{"compound": "naphthalene (C10H8)", "method": "vdW-DF3-opt2", "E_f [eV/atom]": -0.01, "experimental value": "formation enthalpy = 78.53 kJ/mol (298.15 K, combustion calorimetry)"}
{"compound": "orthorhombic-I HfO2", "system": "under +3% shear between [001] and [010]", "method": "AK13", "me* [m₀]": 1.51}
{"compound": "Rh7Sn intermetallic", "space_group": "Fm-3m, no. 225", "method": "GFN1-xTB (tight binding)", "average volume per atom [Å³ per atom]": 14.0}
{"compound": "FeCo2Ga3", "space_group": "P4/mmm", "method": "SevenNet-0 (machine-learned potential)", "C44 [GPa]": 86.51, "Poisson's ratio νH in the Hill approximation": 0.334, "vL (polycrystal) [km/s]": 5.028, "isotropic aggregate VS [km/s]": 2.510, "ΘD (elastic) [K]": 364.5}